First-principles data

crystal & space group & expt. & functional & volume per atom [Å³ per atom] \\
\hline
PtZn$_{6}$Ge & No. 225 & - & PBEsol & 14.3 \\
BaP$_{2}$O$_{5}$F$_{2}$ & No. 5 & - & r2SCAN & 17.4 \\
Pd$_{3}$PbBi & No. 187 & - & r2SCAN+rVV10 & 20.2 \\
Sn$_{2}$SCl$_{2}$ & No. 62 & - & r2SCAN & 28.4 \\
dehydrated K-natrolite (K$_{2}$Al$_{2}$Si$_{3}$O$_{10}$) & - & - & r2SCAN & 15.2 \\
Li3FeF6 & R3 & - & HSE06 & 10.0 \\
ordered GeSb$_{0.5}$P$_{1.5}$ & No. 62 & - & r2SCANh & 25.0 \\
SbOI & No. 64 & - & vdW-DF3-opt2 & 23.5 \\
RbK4Bi2 & R-3m & - & r2SCAN+rVV10 & 44.2 \\
α-GeSe & - & volume = 22.57 Å³/atom (diffraction) & vdW-DF-cx & 23.0 \\
LaIr2Ge2 & I4/mmm & - & PBEsol & 18.3 \\
CsBF$_{4}$ & No. 216 & CsBF4 (Pnma): volume = 18.12 Å³/atom (diffraction) & LDA & 16.6 \\
HgGaF$_{4}$ & No. 10 & - & r2SCAN & 16.2 \\
Lu$_{3}$In$_{3}$SiF$_{22}$ & No. 225 & - & r2SCAN & 16.3 \\
Cs2InCl4 & Cmmm & - & r2SCAN+rVV10 & 35.8 \\
Zr$_{6}$PdAl & No. 200 & - & r2SCAN+rVV10 & 20.5 \\